ordered Al0.5Ga0.5P (space group P-4m2), -0.75% uniaxial strain along [110] by DFT-LDA → lowest Γ-point phonon frequency excluding acoustic modes (imaginary reported as negative) 116.0 cm^-1
Pb2ZnS2Se (space group P3m1), on the lattice of Pb2SnS2Se by GGA-PBEsol → theoretical Eg (direct) 0.932 eV
In3Ga3S2Se4 (space group Cm), -2% uniaxial strain along [100] by SevenNet-0+D3(BJ) (machine-learned potential) → strain energy 1.219 meV per atom, uniaxial stress (+ tensile, − compressive) -0.774 GPa
ordered Cd0.25Mg0.75S (space group Amm2) by SevenNet-0 (machine-learned potential) → formation enthalpy -1.19 eV/atom
NbMoN2 (space group P-6m2), at 5 GPa by GGA-PBE → density of states N(E) averaged over approximately EF ± 0.2 eV 0.449 states/eV per atom, Fermi-surface average of vF 4.858 10⁵ m/s
ZrVCSi (space group R3m) by GGA-PBEsol → V/N 13.5 Å^3/atom
NbWMo2S8 (space group Pmm2), -1% biaxial strain in the (010) plane by PBE+D3(BJ) → V/N 17.3 Å^3/atom
HfSiO4 (space group F-43m), at 1.5 GPa by GW (G0W0 from PBE) → theoretical energy gap 7.12 eV [expt.: HfSiO4 (amorphous) at ambient pressure: band gap 6.0 eV]
B1 AgCl by r²SCAN+D4 (remark: without LO-TO splitting) → highest Γ-point phonon frequency 122 cm^-1 [expt.: highest zone-centre phonon 105 cm⁻¹ (290 K, far-infrared reflection)]
Ti4CoNiCu2 (space group P4mm) by DFT-LDA → magnetic moment per atom 0.08 μB per atom
GeCO4 (space group P4/nbm) by GGA-PBE → D_calc 5.080 g cm⁻³, avg. NN distance rNN 1.543 Å, cell length a 4.959 Å, cell length c 3.952 Å, ⟨d⟩ from the Ge site to its 8 NNs 2.159 Å
ordered Sn0.2Si0.3Ge0.5 (space group R3m), -1.5% uniaxial strain along [1-100] by GGA-PBE → density of states N(E) averaged over approximately EF ± 0.2 eV 0.070 states/eV per atom, strain energy 1.796 meV per atom, uniaxial stress (+ tensile, − compressive) -1.417 GPa
Cs3Bi7Se12 (space group Cm) by r²SCAN → electron effective mass 0.23 m_0
ordered In1.5Al0.5O3 (space group Cm) by r²SCAN+D3(BJ) → theoretical energy gap 1.89 eV
InBNP (space group P3m1) by DFT-LDA (remark: doubtful: it includes the strain energy of another functional's geometry) → formation enthalpy -0.16 eV/atom
Mg4Zn3O7 (space group R-3m), +2.4% biaxial strain in the (0001) plane, other dimensions held by r²SCAN+D4 → theoretical Eg (direct) 2.496 eV
Cs2Rb2Cl3Br (space group P4mm), +0.8% biaxial strain in the (100) plane by PBE+D4 → V/N 35.6 Å^3/atom
NbCo6Ge6 (space group P6/mmm) by DFT-LDA → density of states N(E) averaged over approximately EF ± 0.4 eV 0.770 states/eV per atom
Sn2HfZrO6 (space group Fm-3m) by revPBE → theoretical Eg (direct) 1.800 eV
GaAl2N3 (space group P3m1) by GGA-PBEsol → electron effective mass 0.27 m_0
PtSn2Nb2S10 (space group Cm), +3% shear strain between [001] and [010] by PET-OMAD-S+D3(BJ) (machine-learned potential) → strain energy 2.112 meV per atom, shear stress τ 1.112 GPa
ordered Zr0.25Hf0.75O2 (space group P2/m) by GGA-PBE → polycrystalline transverse sound velocity 3.494 km s⁻¹, θD from the mean sound velocity 494.8 K
HfSSe (space group R3m), +2% uniaxial strain along [1-100] by GGA-PBE → theoretical Eg (direct) 0.314 eV
Ni2GeSi (space group Pmc21) by r²SCAN → V/N 12.6 Å^3/atom
NaBiTi2O6 (space group P4mm), at 2 GPa by DFT-LDA → V/N 11.5 Å^3/atom
ordered Ga0.5Al0.5As (space group Cc) by PET-OMAD-S (machine-learned potential) → formation enthalpy -0.36 eV/atom
ordered Sn0.1Si0.4Ge0.5 (space group Imm2) by MACE-MPA-0 (machine-learned potential) → θD from the mean sound velocity 333.6 K
Y2InGaO6 (space group P-6m2), +1% biaxial strain in the (10-10) plane, other dimensions held by GGA-PBEsol → directional harmonic mean hole mass ⟨1/mh*⟩⁻¹ 1.178 m_0, strain energy 2.573 meV per atom, average in-plane stress (σxx + σyy)/2 (tensile > 0) 3.426 GPa
Cr6CdGe (space group Pm-3) by MACE-MPA-0 (machine-learned potential) → bulk modulus B0 183 GPa
B2AsSb (space group P-4m2) by MACE-MPA-0 (machine-learned potential) → V/N 16.0 Å^3/atom
M'-YTaO4 (space group P2/c), -2.4% biaxial strain in the (001) plane by GGA-PBE → theoretical Eg (direct) 4.369 eV [expt.: unstrained YTaO4 (C2/c): optical gap 5.0 eV (single crystal, absorption edge from Tauc plots of polarized transmittance)]
ordered Ba0.5Ca0.5O (space group P-6m2) by r²SCAN+D3(BJ) → theoretical Eg (direct) 3.342 eV